- Co2Si (space group Fm-3m, #225): DFT-PBE volume 12 Å³ per atom [experiment: Co2Si (Pnma): volume 10.89 Å³/atom (diffraction)]
- VTaC2 (space group P-6, #174), (11-20) biaxial strain, ε = -2.4%: DFT-PBE energy relative to the unstrained cell 10.84 meV/atom, mean in-plane stress, positive in tension -5.963 GPa
- MgO: TPSS mean electron mass 0.36 electron masses
- CdI2-type MgI2: DFT (LDA) mean electron mass 0.42 electron masses
- SnGe3 (space group P3m1), +1.5% biaxial strain in the (11-20) plane: vdW-DF-cx volume 27 Å³ per atom
- ordered NbSTe0.5Se0.5 (space group R3m, #160), (0001) biaxial strain, ε = -0.75%: PBE+D3(BJ) (remark: doubtful) energy relative to the unstrained cell 1.937 meV/atom
- GePtS2Se2 (space group P3m1, #156), (0001) biaxial strain, ε = -1.5%: PBE+D3(BJ) lattice constant a 3.536 Å, lattice constant c 22.05 Å, density 6.811 g/cm³, mean distance to the nearest neighbour 2.455 Å, shortest distance from Ge to its first shell of neighbours 2.455 Å, longest distance from Ge to its first shell of neighbours 2.546 Å
- ZrS2 (space group Pbcn, #60): SevenNet-0 (machine-learned potential) volume 23 Å³ per atom
- willemite-II Si3N4: DFT (LDA) volume 9 Å³ per atom [experiment: Si3N4 (P63/m): volume 10.42 Å³/atom (diffraction)]
- NbWO4 (space group I-4m2, #119), (001) biaxial strain, ε = +0.8%: DFT-PBE theoretical band gap 0.0 eV
- SiPCl (space group P1, #1), +0.8% uniaxial strain parallel to [001]: r2SCAN+D3(BJ) lattice constant a 5.436 Å, lattice constant b 5.425 Å, lattice constant c 6.218 Å, density 1.984 g/cm³, mean distance to the nearest neighbour 2.077 Å, shortest distance from Si to its first shell of neighbours 2.051 Å
- TaNbW2 (space group C2/m), C2/m order with 67% unlike pairs: DFT-PBE energy of formation -0.1 eV per atom
- ordered ZnS0.8Se0.2 (space group R3m, #160): Stillinger-Weber (force field) lowest optical phonon at the zone centre (negative if imaginary) 46.78 cm⁻¹
- ordered MgGe0.5Si0.5O3 (space group R3, #146): MACE-MPA-0 (machine-learned potential) shear modulus (Hill average) 105.6 GPa, Young's modulus (Hill average) 263.9 GPa, elastic constant C11 372.1 GPa, elastic constant C12 131.6 GPa, elastic constant C13 70.48 GPa, elastic constant C33 309.6 GPa
- ZrN (space group Fm-3m, #225), keeping the NbN lattice: PET-MAD-S 1.6 (machine-learned potential) (remark: without LO-TO splitting) top optical phonon 581 cm⁻¹
- rock-salt ZnS (space group Fm-3m): DFT-PBE volume 17 Å³ per atom [experiment: ZnS (16-layer polytype, P63mc): volume 19.78 Å³/atom (diffraction)]
- GeSSe (space group P-3m1), +1.5% biaxial strain in the (0001) plane, other dimensions held: PBE+D3(BJ) density of states within about 0.2 eV of the Fermi level 0.196 states/eV per atom, energy relative to the unstrained cell 4.203 meV/atom, mean in-plane stress, positive in tension 2.413 GPa
- HfSi5N8 (space group I-4): DFT-PBEsol theoretical smallest direct gap 3.452 eV
- GaHO2, ultrathin sheet, keeping the AuHO2 lattice: PW91 electron affinity 4.1 eV
- KGaSe2 (space group I-42d, #122), (001) biaxial strain, ε = +2.4%: PET-MAD-S 1.6 (machine-learned potential) volume 29 Å³ per atom
- ordered KTa0.5Nb0.5O3 (space group Amm2, #38): DFT-PBEsol energy of formation -2.7 eV per atom
- InNaO (space group P4/mmm), +0.5% biaxial strain in the (001) plane: DFT-PBEsol strain normal to the (001) plane -0.094 %
- Ga2AlN3 (space group Imm2, #44), +2% uniaxial strain parallel to [010]: HSE06@PBE theoretical band gap 3.7 eV [experiment: Ga2AlN3 (alloy, P63mc): band gap 4.09 eV (film, photoluminescence peak)]
- GaAlO3 (space group R3c, #161), (0001) biaxial strain, ε = -2%: DFT-PBE hole mass (harmonic mean over directions) 1.422 m_e, energy relative to the unstrained cell 12.52 meV/atom
- FeGaO3 (space group R32, #155): DFT-r2SCAN (remark: not the ground state; doubtful: it includes the strain energy of another functional's geometry) energy of formation -1.8 eV per atom
- YGa3 (space group Pm-3m, #221): SCAN (remark: doubtful) mean Fermi velocity 7.958 10⁵ m/s
- PbBi5 (space group P-62m), at 3 GPa: DFT-r2SCAN volume 30 Å³ per atom
- HfSTe, ultrathin sheet, biaxial in-plane strain ε = -1%: DFT-PBE lowest optical phonon at the zone centre (negative if imaginary) 86.02 cm⁻¹
- Zr2HfCN2 (space group I4/mmm, #139): AM05 density of states within about 0.2 eV of the Fermi level 0.259 states/eV per atom
- Li4In2GaSb (space group R-3m, #166): AM05 volume 19 Å³ per atom
- Zn5Pb (space group R32): DFT-PBEsol density of states within about 0.2 eV of the Fermi level 0.267 states/eV per atom
- hexagonal ZnSe: DFT-PBEsol lattice constant a 3.976 Å, lattice constant c 6.533 Å, density 5.359 g/cm³, mean distance to the nearest neighbour 2.439 Å [experiment: a = 4.003, c = 6.54 Å (wurtzite), density 5.266 g/cm³ (wurtzite)]